HSE06 gives LaIr2SiAs (I4mm) a density of states within about 0.2 eV of the Fermi level of 0.268 states/eV per atom.

In experiments on SrAuBi (P63/mmc), a = 4.792, c = 8.674 Å (295 K, X-ray diffraction). r2SCAN predicts that SrAuBi (P63/mmc) has a density of 9.105 g/cm³, a mean distance to the nearest neighbour of 3.056 Å, a lattice constant a of 4.852 Å, a lattice constant c of 8.830 Å and a mean distance from the Au site to its 3 nearest neighbours of 2.801 Å.